DFT results

compound, symmetry, case, method, remark, calculated bandgap [eV], experimental value
NbPt₂ (010), Immm, film thickness 9.9 Å, GGA-PBE, -, 0.00, -
AgPb, Pm-3m, "(110) surface, 10.3 Å film", revPBE, -, 0.00, -
In₂AlSb₂As (112̄0), P3m1, film thickness 4.4 Å, DFT-LDA, -, 1.33, -
MgZnO₂, P4/mmm, -, PBE+D3, -, 1.61, "MgZnO2 (alloy, P63mc): band gap 4.5 eV (film)"
HfZrO4, I-4m2, -, HSE06@PBE, -, 5.99, -
CdSnO3, -, "(0001) film, about 15 Å thick (on the ordered crystal's own axes), with Zn for the outermost Cd", DFT-LDA, -, 1.59, -
PbHgTe₂, R3m, -, r²SCAN+D3(BJ), -, 0.59, -
Mg3ZnO4, Pm-3m, -, PBE+D3(BJ), -, 2.22, -
In₃AlGa₂N₆, P31m, -, r²SCANh, -, 1.60, -
Bi₄S₃Se₃, C2/m, -, HSE06@PBE, -, 0.61, -
AlPO₄, P2₁, -, WC, -, 5.46, AlPO4 (phase not stated): optical gap 8.1 eV
wurtzite GaP (112̄0), P6₃mc, film thickness 7.8 Å, GGA-PBE, -, 1.75, "GaP (wurtzite, P63mc): band gap 2.13 eV (nanostructure, 4 K)"
MoSTe, R3m, "atomically thin sheet, 1-layer-thick film", HSEsol, -, 1.68, -
LiF, -, "(001) film, about 10 Å thick, with Na for the outermost Li", HSE06@PBE, -, 7.51, -
rock-salt MgSe (110), -, film thickness 5.8 Å, GGA-PBE, doubtful: the gap is so narrow that the bands may be crossed or inverted, 0.09, "bulk MgSe (zinc blende, F-43m): band gap 4.05 eV (300 K)"
InGa₂P₃ (010), Imm2, film thickness 5.9 Å, HSE06@PBE, -, 0.82, -
TiAsCl, P3m1, "atomically thin sheet, number of layers: 3", PBE+D3(BJ), -, 0.39, -
Al, -, "(111) slab, t ≈ 9 Å, outermost Al atoms replaced with In", revPBE, -, 0.00, -
LiCuClBr (112̄0), P3m1, film thickness 11.6 Å, HSE, -, 4.01, -
Rb₂PtS₂ (100), Immm, film thickness 3.7 Å, HSE, -, 0.00, -
Ti₃MoN₂ (010), Imm2, film thickness 6.2 Å, r²SCAN, -, 0.00, -
SnCaZn₂Hf₄O₁₂, Immm, -, HSE06@PBE, -, 4.75, -
Yb₂SO, P4/mmm, -, HSE, 4f levels left out, 3.21, -
C54 TiSi2, Fddd, "(010) surface, 10.2 Å film", GGA-PBEsol, -, 0.00, "bulk TiSi2 (Fddd): band gap 0 eV (a metal, no gap)"
W₂SnMoS₆Se₂, -, atomically thin sheet, HSE, -, 0.00, -
ZrMoSe2Te2, Pm, "sheet, 1 layer", rev-vdW-DF2, -, 0.00, -
InSb, -, "(10-10) film, about 12 Å thick, with P for the outermost Sb", rVV10, -, 0.31, -
GaTe, R3m, "atomically thin sheet, number of layers: 4", r²SCAN+D3(BJ), -, 0.68, "GaTe (C2/m): band gap 1.67 eV (nanostructure, 4 layers, room-temperature photoluminescence peak)"
PtTe₂, -, atomically thin sheet, HSE06@PBE, -, 1.05, -
SiO₂ (010), Cc, film thickness 13.2 Å, PBE0@PBE, -, 4.30, bulk SiO2 (phase not stated): band gap 9.0 eV (300 K)
rock-salt CaO, Fm-3m, -, HSE, -, 5.32, band gap 7.0 eV
MnFe₆ (100), C2/m, film thickness 4.4 Å, r²SCAN, -, 0.00, -